First-principles data

With DFT (r2SCAN), we obtain for a sheet of ordered Mo0.75W0.25Te2 a density of states within about 0.2 eV of the Fermi energy of 0.154 states/eV per atom.

With DFT (PBEsol), we obtain for triclinic ordered Rb0.5K0.5AsF6 in P-1 (+0.8% biaxial strain in the (001) plane) a d_max from As to its first coordination shell of 1.756 Å and a (001) out-of-plane strain of -0.566 %.

Calculations on monoclinic ordered Hf0.5Zr0.5SnS4 in C2/m (+1% uniaxial strain along [010]) with DFT (PBE) yield a computed E_gap of 0.27 eV.

Calculations on orthorhombic Al1 As1 P1 Tl1 in Pmm2 (on the lattice of InAlPAs) with PW91 (remark: doubtful: the gap is so narrow that the bands may be crossed or inverted) yield a computed E_gap of 0.14 eV.

With PET-OMAD-S+D3(BJ) (machine-learned potential), we obtain for monoclinic Ge2 N4 Si1 in Pm (+2% uniaxial strain along [010]) a strain energy per atom of 5.429 meV atom⁻¹ and a uniaxial stress σ (positive in tension) of 7.503 GPa.

Calculations on monoclinic Ga2 Ge1 O7 Si1 in Cm with WC (remark: doubtful) yield a hole conductivity effective mass (directional harmonic mean) of 2.411 mₑ.

With DFT (PBEsol), we obtain for orthorhombic ordered Ta1.5Nb0.5O5 in Amm2 (-3.6% biaxial strain in the (001) plane) an a of 6.874 Å, a unit cell dimension b of 6.888 Å, a cell length c of 9.710 Å, a mass density of 5.748 g/cm3, a nearest-neighbor distance averaged over all atoms of 1.858 Å and a minimum first-shell coordination distance d_min of O of 1.837 Å.

With r²SCAN+D4, we obtain for monoclinic SbBr3 (antimony tribromide) in C2/m (-2.4% uniaxial strain along [100], other dimensions held) a strain energy per atom of 1.934 meV atom⁻¹ and a uniaxial stress σ (positive in tension) of -0.659 GPa.

With DFT (PBEsol), we obtain for rhombohedral Fe1 La1 O6 Sc2 in R3 a formation energy from the elements of -2.94 eV/atom.

With MACE-MPA-0 (machine-learned potential), we obtain for tetragonal La2 Na2 O10 Si3 in I4/mmm a volume of 11.2 Å³ per atom.

Calculations on trigonal Cr5 Fe1 Se3 Te3 in P3m1 (-0.5% biaxial strain in the (0001) plane) with DFT (PBE) yield a magnetic moment of 1.54 Bohr magnetons per atom.

Calculations on orthorhombic ordered Sn0.25Ge0.25Si0.5O2 in Immm (+1% uniaxial strain along [100]) with CHGNet 0.3.0 (machine-learned potential) yield a strain energy per atom of 1.156 meV atom⁻¹ and a uniaxial stress σ (positive in tension) of 3.875 GPa.

Calculations on a sheet of Hf1 O3 Te1 Zr1 (+2% uniaxial strain along a shortest lattice vector, other dimensions held) with MS2 yield a CBM depth below vacuum of 4.22 eV.

With DFT (PBE), we obtain for Al6SiGe in P-6m2 (+3% uniaxial strain along [1-100], other dimensions held) a uniaxial stress σ (positive in tension) of 2.682 GPa.

Calculations on tetragonal ordered BeSe0.25Te0.75 in P-4m2 with rVV10 yield a hole conductivity effective mass (directional harmonic mean) of 0.301 mₑ.

With DFT (PBEsol), we obtain for rock salt mercuric telluride (started as R-3m) a polycrystalline transverse sound velocity of 1.396 km/s and a Debye temperature from elastic constants of 155.6 K. When HgTe (F-43m) is measured, the Debye temperature is 141 K (from elastic constants, from ultrasonic elastic constants).

Calculations on rhombohedral Cs2 F12 Fe3 Zr1 in R-3m with DFT (PBE) yield a volume of 18.1 Å³ per atom.

With DFT (PBE), we obtain for hexagonal Fe4 Mn1 Nb1 in P-6m2 (+1% biaxial strain in the (0001) plane) a volume of 12.9 Å³ per atom.

With DFT (PBE), we obtain for orthorhombic H4 Pb1 in Cmcm (remark: doubtful: it includes the strain energy of another functional's geometry) a formation energy from the elements of 0.18 eV/atom.

Calculations on trigonal Hf1 N1 W1 in P31m (+2.4% biaxial strain in the (11-20) plane, other dimensions held) with DFT (r2SCAN) yield a density of states within about 0.2 eV of the Fermi energy of 0.285 states/eV per atom and a mean in-plane stress σ_∥ (positive = tensile) of 14.11 GPa.

With DFT (PBEsol), we obtain for orthorhombic Mo1 O9 W2 in Cmmm (+1.5% uniaxial strain along [001]) (remark: doubtful: the gap is so narrow that the bands may be inverted) a hole conductivity effective mass (directional harmonic mean) of 1.887 mₑ.

Calculations on hexagonal Pt6 Si6 Zr1 in P6/mmm with MACE-MPA-0 (machine-learned potential) yield a minimum optical phonon frequency ω_min at the Γ point (imaginary modes negative) of -134.6 cm⁻¹.

Calculations on trigonal Pb1 Te2 Zn1 in P3m1 with rev-vdW-DF2 yield an average electron effective mass of 0.30 mₑ.

With PBE+D3(BJ), we obtain for rhombohedral Mg1 Sb2 Si1 in R3m a volume of 30.4 Å³ per atom.